DFT results

Within HSE06 hybrid DFT, Sn2ZnS3 [I4/mmm, No. 139] (remark: doubtful: it includes the strain energy of another functional's geometry) is found to have a formation energy of -0.43 eV/atom.

LaRu2Ge [Cmcm, No. 63] was studied in OFR2, where its density of states within about 0.2 eV of the Fermi level equals 0.682 states/eV per atom.

Nb5Se3S [Cm, No. 8] was studied in DFT (PBEsol), where its formation energy equals -0.83 eV/atom.

NaBrF6 [R-3m, No. 166] was studied in PBEsol+D3(BJ) (remark: doubtful), where its hole mass (harmonic mean over directions) equals 3.680 m_e.

TaFeCo4 [F-43m, No. 216] (cell parameters taken from HfFeCo4) was studied in HISS, where its net magnetic moment equals 1.55 μB/atom.

Within r2SCAN meta-GGA, PbPd6Bi [P4/mmm, No. 123] (remark: doubtful) is found to have a density of states within about 0.2 eV of the Fermi level of 0.478 states/eV per atom.

ordered W0.5Mo2.5Al [P-4m2, No. 115] was studied in HSE06 hybrid DFT, where its formation energy equals -0.22 eV/atom.

Pb2Zn2SSe3 [R3m, No. 160] was studied in HSE06 hybrid DFT, where its density equals 5.829 g/cm³, its mean distance to the nearest neighbour equals 2.594 Å, its lattice constant a equals 4.045 Å, its lattice constant c equals 49.09 Å and its mean distance from the Zn site to its 4 nearest neighbours equals 2.467 Å.

Experimentally, ZnS (F-43m) has a transverse speed of sound of 2.776 km/s (295 K, Voigt-Reuss-Hill average of measured elastic constants). Experimentally, ZnS (phase not stated) has a Debye temperature of 336 K. Experimentally, ZnS (sphalerite, F-43m) has a longitudinal speed of sound of 5.38 km/s (isotropic polycrystal average). Within r2SCAN meta-GGA, rocksalt zinc sulphide [Fm-3m, No. 225] is found to have a longitudinal speed of sound in a polycrystal of 5.850 km/s, a transverse speed of sound in a polycrystal of 3.296 km/s and an elastic Debye temperature of 431.4 K.

F [R-3m] (at 4 GPa) was studied in HSE06+D3 (remark: doubtful: two programs disagree under rVV10), where its mean electron effective mass equals 1.26 m_e.

In experiments on C9H7N3OS (P-1), the volume is 10.97 Å³/atom (298 K, diffraction). C9H7N3OS [P-1, No. 2] was studied in rVV10, where its volume equals 10.4 Å³/atom.

Within optPBE-vdW, TiWCo5RuAl4 [Pmmm, No. 47] is found to have a density of states within about 0.4 eV of the Fermi level of 0.574 states/eV per atom, a spin polarisation near the Fermi level of 15.99 % and a largest spin moment on one atom of 0.653 μB.

Within HSE06 hybrid DFT, LaRu2SiP [I4mm, No. 107] is found to have a computed band gap of 0.00 eV.

Within r2SCAN meta-GGA, Mo2SnS6 [P-3m1] (on the lattice of Zr2SnS6) is found to have a density of states within about 0.2 eV of the Fermi level of 0.636 states/eV per atom.

Within HSE06+D3(BJ), TaSn3S5Te3 [P3m1, No. 156] is found to have a computed band gap of 0.00 eV.

Cs2LiScCl6 [Fm-3m] was studied in GW (G0W0 from r²SCAN), where its computed smallest direct gap equals 7.110 eV.

Within PBEsol+D3, La2AsN [P4/mmm] (-1.2% uniaxial strain along [110]) is found to have a volume of 23.2 Å³/atom.

Within DFT-LDA, LaHg2Al [Fm-3m] is found to have a formation energy of -0.46 eV/atom.

Within r2SCAN meta-GGA, V4IrNi3 [R-3m, No. 166] (remark: doubtful) is found to have a formation energy of -0.17 eV/atom.

Ta4CoNi3Si4 [Pmm2] was studied in vdW-DF2 (remark: doubtful: it includes the strain energy of another functional's geometry), where its formation energy equals -0.06 eV/atom.

Within r2SCAN meta-GGA, Mg2Ti4CN [P-3m1, No. 164] (uniaxially strained by -3% along [0001], zero transverse strain) is found to have a mean distance to the nearest neighbour of 2.322 Å, a shortest distance from N to its first shell of neighbours of 2.079 Å and a longest distance from N to its first shell of neighbours of 2.079 Å.

C2H6S2 [P2_12_12_1, No. 19] (+4.5% [100]/[010] shear strain) was studied in r²SCAN+D3(BJ)-ATM, where its mean electron effective mass equals 1.36 m_e.

MgVN2 [R-3m] (no spin) was studied in DFT (PBEsol), where its lattice constant a equals 2.887 Å, its lattice constant c equals 14.97 Å, its density equals 4.760 g/cm³ and its mean distance to the nearest neighbour equals 2.054 Å.

Within SG4, Hf3SnSe7Te [P3m1, No. 156] (+2.4% biaxial (0001) strain at constant perpendicular cell length) (remark: doubtful: the average over energy may be far from the value at the Fermi level itself, and can even change the other way) is found to have a density of states within about 0.4 eV of the Fermi level of 0.153 states/eV per atom.